Computed values

HSE06 gives CaAgAu3P2 (No. 38) a computed electronic band gap of 0.00 eV. PBEsol predicts that the (001) ScIrGa2 surface (No. 11) (film 9.6 angstroms in thickness) has an E_surf of 1.30 J/m2. optB88-vdW+U gives a germanium-on-bismuth substitution (Ge_Bi) in MnBi2S4 (No. 141) (1-in-8 replacement) (remark: doubtful) a net magnetic moment of the simulation cell (spin only) of 0.000 Bohr magnetons and a maximum spin magnetic moment on a single atom of 4.397 Bohr magnetons. SevenNet-l3i5 (machine-learned potential) predicts that a fluorine-on-oxygen substitution (F_O) (site 1 of 2) in BaO2 (No. 64) (1-in-16 replacement) has a substitution energy E_sub of -3.01 eV. TM predicts that a thin (110)-oriented layer of Ag3Al7 (t_film ≈ 12 Å, surface ∥ parent {551}_cubic, outermost Al → Sn) has a vacuum work function of 4.19 eV. WC gives a thin (101)-oriented layer of CdO (~10 Å thick) a CBM depth below vacuum of 4.89 eV. r²SCAN gives the (100) Ba3Al2Sn2 surface (No. 71) (film 11.4 angstroms in thickness) a N(E) within ~0.2 eV of E_F of 0.857 states/eV per atom. PET-OMat-S (machine-learned potential) gives BaPt (P63/mmc) a mean atomic volume of 31.6 Å³ per atom. Experiment gives it a volume of 30.01 Å³/atom (293 K, diffraction). HSE06 predicts that the (010) Pb3SnS4 surface (No. 12) (film 8.3 angstroms in thickness) (remark: doubtful: it includes the strain energy of another functional's geometry) has an E_surf of 0.17 J/m2. HISS gives a thin (100)-oriented layer of Cd2HgTe3 (~14 Å thick ({11-20} of the parent hexagonal lattice), outermost Te replaced by S) a computed smallest valence-to-conduction band gap at the same k-point of 1.919 eV. PBEsol+DMFT gives the (001) TaRh2 surface (No. 63) (film 3.9 angstroms in thickness) a largest long-lived d-shell local moment in the paramagnetic state of 0.058 Bohr magnetons, a max. instantaneous d moment of 1.246 Bohr magnetons and a quasiparticle mass enhancement of 1.071. r²SCAN gives the (001) LaIrAl2 surface (No. 63) (film 14.6 angstroms in thickness) a N(E) within ~0.2 eV of E_F of 0.589 states/eV per atom. r²SCAN predicts that a tellurium-on-selenium substitution (Te_Se) in Cd3S2Se (No. 43) (1-in-4 replacement) has a substitution energy E_sub of 0.55 eV. r2SCAN+SOC predicts that neutral helium at an interstitial site (He_i) in ZrIn6 (No. 225) (In-rich case, periodic cell with 28 atoms) (remark: doubtful: it includes the strain energy of another functional's geometry) has a defect formation energy of 0.35 eV. PET-MAD-S 1.6 (machine-learned potential) predicts that Ti4CdCu (Cmmm) (remark: doubtful: the cell and its end members may not have kept one structure) has a ΔE_mix vs. I4/mmm Ti2Cu and I4/mmm Ti2Cd of 59.41 meV atom⁻¹. SevenNet-0 (machine-learned potential) gives a strontium-on-calcium substitution (Sr_Ca) (site 1 of 2) in Ca4SmB3O10 (No. 8) (1-in-8 replacement) a substitution energy E_sub of 0.34 eV. PET-OMat-S (machine-learned potential) predicts that the (11-20) MgLaNi2P2 surface (No. 164) (film 4.0 angstroms in thickness) has an E_surf of 0.96 J/m2. HISS predicts that the (100) surface of Fe3Ir (Pmmn) (6.0 Å film) has a spin polarisation near the Fermi level of -25.48 % and a maximum spin magnetic moment on a single atom of 3.270 Bohr magnetons. r²SCAN gives neutral germanium on the sulfur site (Ge_S) (site 1 of 3) in ordered GeS0.375Te0.625 (No. 6) (32-atom simulation cell, with respect to the elemental phases) (remark: doubtful: it includes the strain energy of another functional's geometry) a defect formation energy of 1.44 eV. WC predicts that the (110) WMo2Cr surface (No. 123) (film 8.7 angstroms in thickness) has a N(E) within ~0.2 eV of E_F of 1.007 states/eV per atom. PBEsol predicts that neutral gallium on the arsenic site (Ga_As) (site 1 of 4) in In4Ga3P3As4 (No. 8) (42-atom simulation cell, with respect to the elemental phases) (remark: doubtful: it relaxed to a cell whose proportions differ from the given one's by over 8%) has a defect formation energy of 1.80 eV. HSE06 gives a gold-on-cadmium substitution (Au_Cd) in Cd2HgO3 (No. 166) (1-in-8 replacement) (remark: doubtful: it includes the strain energy of another functional's geometry) a substitution energy E_sub of 3.49 eV. r²SCAN predicts that Al5B20CN24 (P1) has a computed largest energy gap near the Fermi level of 2.889 eV and a computed electronic gap between occupied and empty levels of 0.685 eV. HSE06 predicts that a neutral H interstitial in MgZn5O6 (P-4m2) (48-atom cell, from the pure elements) (remark: doubtful: it includes the strain energy of another functional's geometry) has a defect formation energy of 1.67 eV. HSE06 gives the (001) surface of BeP2 (C2/c) (7.5 Å film) a computed electronic band gap of 1.24 eV. optB88-vdW gives Zr2TaGe2 (No. 127) a N(E) within ~0.4 eV of E_F of 0.513 states/eV per atom. r2SCAN+D3(BJ)-ATM gives a neutral Cs vacancy in CsNaPtAs2 (C2/c) (30-atom cell, from the pure elements) (remark: doubtful: it includes the strain energy of another functional's geometry) a defect formation energy of 2.03 eV. LDA predicts that a neutral Ge vacancy (site 2 of 3) in Y2CuNi3Ge4 (P-4m2) (30-atom cell, from the pure elements) (remark: doubtful: it includes the strain energy of another functional's geometry) has a defect formation energy of 2.32 eV. HSE06 gives a neutral nickel self-interstitial (Ni_i) in NiZnAs (No. 129) (24-atom simulation cell, with respect to the elemental phases) (remark: doubtful: it includes the strain energy of another functional's geometry) a defect formation energy of 0.37 eV. PBEsol gives Si substituting for Pb in PbO2 (Pnma) (1 in 8) (remark: doubtful: the average over energy may be far from the value at the Fermi level itself, and can even change the other way) a N(E) within ~0.4 eV of E_F of 0.321 states/eV per atom. r²SCAN gives the neutral strontium vacancy (V_Sr) (12-fold site) in Ruddlesden-Popper Sr3Mn2O7 (48-atom simulation cell, with respect to the elemental phases) (remark: not the ground state) a defect formation energy of 9.88 eV. LDA predicts that an arsenic-on-sulfur substitution (As_S) (site 5 of 8) in ordered Mg0.375Zn0.625S (No. 156) (1-in-24 replacement) (remark: doubtful: it includes the strain energy of another functional's geometry) has a substitution energy E_sub of 3.77 eV.